Computed values

hafnium molybdenum oxide (HfMoO4) [C2/m, #12]
functional: r2SCAN+U
calculated Eg^dir: 1.57 eV

Ag2VO2(AsO4) [P-1, #2]
functional: DFT-HSE06
calculated Eg^dir: 2.94 eV
bandgap calculated with spin–orbit coupling (SOC): 2.86 eV

gadolinium scandium oxide (GdScO3) [Ibca, #73]
functional: DFT-HSE06
calculated Eg^dir: 5.26 eV

Ba2(O2)F2 [C2/m, #12]
functional: DFT-HSE06
calculated Eg^dir: 5.03 eV
bandgap calculated with spin–orbit coupling (SOC): 5.02 eV

Ag2CdZn3Ga2S8 [P1]
functional: DFT-HSE06
calculated Eg^dir: 2.67 eV
bandgap calculated with spin–orbit coupling (SOC): 2.66 eV

calcium thorium vanadium oxide (CaThV2O8) [I-4m2, #119]
functional: DFT-HSE06
calculated Eg^dir: 4.56 eV
bandgap calculated with spin–orbit coupling (SOC): 4.56 eV

tungsten molybdenum selenide (W3MoSe8) [P-6m2, #187]
functional: DFT-HSE06
calculated Eg^dir: 1.62 eV

BePbP2 [I-42d]
functional: DFT-HSE06
calculated Eg^dir: 0.91 eV
bandgap calculated with spin–orbit coupling (SOC): 0.69 eV

PrTa3O9 [P21/m]
functional: DFT-HSE06
remark: 4f levels left out
calculated Eg^dir: 4.92 eV

Na5Gd4Si4O16F [I-4]
functional: DFT-HSE06
calculated Eg^dir: 6.55 eV
bandgap calculated with spin–orbit coupling (SOC): 6.35 eV

potassium copper vanadium selenide (KCu2VSe4) [Ama2, #40]
functional: r2SCANh
calculated Eg^dir: 1.72 eV
crystallographic density Dx: 4.45 g/cm3
decomposition energy (negative if stable): -3 meV per atom

iron titanium oxide (Fe2TiO5) [P-1, #2]
functional: DFT-HSE06
calculated Eg^dir: 3.26 eV
expt.: Fe2TiO5 (alloy, Cmcm): smallest direct gap = 2.16 eV (diffuse reflectance)

barium bismuth nitride (Ba3BiN) [P63/mmc, #194]
functional: DFT-HSE06
calculated Eg^dir: 1.41 eV
bandgap calculated with spin–orbit coupling (SOC): 0.99 eV

SrZnSnSe4 [Fdd2]
functional: DFT-HSE06
calculated Eg^dir: 2.73 eV
bandgap calculated with spin–orbit coupling (SOC): 2.60 eV
expt.: SrZnSnSe4 (orthorhombic): band gap = 1.82 eV

BiSb3S6 [R3m, #160]
functional: DFT-HSE06
calculated Eg^dir: 0.87 eV
bandgap calculated with spin–orbit coupling (SOC): 0.64 eV

SnSiO3 [P2/c, #13]
functional: DFT-HSE06
calculated Eg^dir: 3.39 eV